CdZn4S5 [I-4] / HSE06 / calculated least direct gap: 3.09 eV; vs expt.: CdZn4S5 (alloy, F-43m): band gap = 3.25 eV (film, 190 nm, optical absorption)
Ba2CaTe3 [P-3m1, #164] / r²SCAN+rVV10 / density: 4.92 g/cm³ / energy above competing phases: 24 meV/atom / cohesive energy: 4.39 eV/atom
GdHfTaO6 [P21/c] / r2SCAN / net magnetic moment: 0.00 μB/atom
ThCr2Si2-type Co2P2Sm / r2SCAN / formation energy: -1.02 eV/atom
PbIn16Se7S16 [C2] / HSEsol / formation energy: -0.59 eV/atom
GaMo2N [P6_3/mmc, #194], (10-10) surface plane / PBEsol / surface energy: 1.44 J/m2
BaCr5Se6Te2 [C2/m, #12] / r2SCAN / calculated band gap: 0.00 eV
Na2PbSe3SnSrTe [R3m, #160] / HSE06 with spin-orbit coupling / calculated band gap: 1.17 eV
Co16MoO37Te7 [P1, #1] / r²SCAN+U+rVV10 / magnetisation: 0.38 T / lead of parallel spins over the best other order: -12 meV per magnetic atom
Ge3NaNi5 [P4/mmm, #123] / r2SCAN / bulk modulus: 116 GPa
O4SeZn [I-4, #82] / HSE06 / calculated band gap: 5.27 eV
pyrochlore Dy2O7Ru2 / r2SCAN / shear modulus: 98 GPa / Young's modulus: 254 GPa
Li2Mo3S4 [P1, #1] / r2SCAN / shear modulus: 38 GPa / Young's modulus: 98 GPa
V2O5 [P42/m], (110) surface / r²SCAN+rVV10 / semilocal ionisation energy: 8.59 eV / semilocal electron affinity: 6.93 eV; vs expt.: V2O5 (Pmmn): electron affinity = 6.46 eV
orthorhombic BaO3Si / r2SCAN / formation energy: -3.23 eV/atom; vs expt.: formation enthalpy = -1618 kJ/mol (298 K)
Cu2Li2NbNi9Sb4 [I4/mmm, #139] / r2SCAN / calculated band gap: 0.00 eV
HfMn6Sn6 [P6/mmm, #191], (10-11) surface plane / r2SCAN / work function: 4.40 eV
AgBiS2 [P-3m1, #164], non-spin-polarized / r²SCAN+rVV10 / formation energy: -0.29 eV/atom; vs expt.: AgBiS2 (phase not stated): formation enthalpy = -118.6 kJ/mol (298 K, EMF)
GeLi2S4Zn [Pc, #7] / r2SCAN / formation energy: -1.04 eV/atom
HfSiZr2 [P4_2/n, #86], (101) surface plane / r2SCAN / surface energy: 1.96 J/m2
N12Si8Ti [Pm, #6], (10-1) surface plane / r2SCAN (remark: may be polar) / surface energy: 2.17 J/m2
AlO(OH) [P21/m] / r²SCAN+rVV10 / density: 3.21 g/cm³ / energy above competing phases: 32 meV/atom / cohesive energy: 5.46 eV/atom; vs expt.: AlO(OH) (diaspore, Pnma): density = 3.378 g/cm³ (X-ray)
Ag3Co3O8Pt [P2/m, #10], non-spin-polarized / r²SCAN+U+rVV10 / formation energy: -0.83 eV/atom
Au2PtZr [Pmmn, #59] / r2SCAN / density: 16.06 g/cm³ / energy above competing phases: 15 meV/atom / cohesive energy: 5.29 eV/atom / states at Fermi level: 0.45 per eV per atom
Ca2Cs3F7 [P4/mmm, #123] / HSE06 / calculated least direct gap: 8.49 eV
CrNb5Se8 [Pm, #6] / r2SCAN (remark: the magnetic order is undecided) / largest atomic moment: 2.67 μB / magnetisation: 0.05 T / size of the spin polarisation at Fermi level: 5 % / lead of parallel spins over the best other order: 1 meV per magnetic atom
As5BeGa4Li [I-4, #82] / HSEsol / volume: 19.9 Å³/atom
BaF6Nb [C2/m, #12] / r2SCAN / density: 4.70 g/cm³ / energy above competing phases: 39 meV/atom / cohesive energy: 5.38 eV/atom
Y4Al2O9 [P21/c] / r2SCAN / density: 4.51 g/cm³ / energy above competing phases: 20 meV/atom / cohesive energy: 6.98 eV/atom; vs expt.: density = 4.497 g/cm³ (ceramic, 99.5% dense, spark plasma sintered at 1800 C, Archimedes)
C3Te2Tm6 [C2/m, #12] / r²SCAN+rVV10 (remark: 4f moments left out; the magnetic order is undecided) / largest atomic moment: 0.03 μB / magnetisation: 0.05 T / size of the spin polarisation at Fermi level: 27 %
Ti5Si4 [Pnma] / r2SCAN / elongation of the equilibrium shape: 1.02 / flatness of the equilibrium shape: 1.06 / share of the equilibrium shape on its main form of face: 15 % / mean surface energy of the equilibrium shape: 2.10 J/m² / formation energy of a 5 nm particle: -0.571 eV per atom / sphericity of the equilibrium shape: 0.97
F20H7LiN4Sc8 [P1, #1] / derived from HSE06, and from the study of self-trapping (r²SCAN, with the carrier's self-interaction removed), with any spin-orbit correction / calculated band gap, with any spin-orbit shift, less the depth of the self-trapped hole's level: 1.62 eV